Calculated properties

At the r²SCAN+rVV10 level, Co₈Si (I4/mmm, #139) shows a computed band gap of 0.00 eV. At the HSE level, the (110) surface of C54 TiSi2 (Fddd) (4.1 Å film) shows a computed band gap of 0.00 eV. When bulk TiSi2 (Fddd) is measured, the band gap is 0 eV (a metal, no gap).